Computed values

SbSeCl (R-3m) / r²SCAN+D4 / cell volume per atom: 28.5 Å3/atom
Nb7TaO12 (R3, No. 146) / SevenNet-l3i5+D3(BJ) (machine-learned potential) / cell volume per atom: 13.8 Å3/atom
Y3Sb2Te (P-3m1) / DFT (r2SCAN) / cell volume per atom: 29.8 Å3/atom
Cd2SnO4 (cadmium stannate) (Pbam, No. 55) / DFT (r2SCAN) / cell volume per atom: 12.7 Å3/atom [experimental value: volume = 12.51 Å³/atom (diffraction)]
Ga3N2P (Cmc2_1, No. 36) / r²SCAN+D4 / cell volume per atom: 13.7 Å3/atom
TaPd5Al4 (P4/mmm) / DFT (PBEsol) / cell volume per atom: 14.4 Å3/atom
Ni2ZrSi2 (P4/nmm, No. 129) / PET-OMat-S (machine-learned potential) / cell volume per atom: 13.7 Å3/atom [experimental value: Ni2ZrSi2 (I4/mmm): volume = 13.61 Å³/atom (diffraction)]
TaTi2Ge2 (P4/mbm, No. 127) / DFT (PBEsol) / cell volume per atom: 15.7 Å3/atom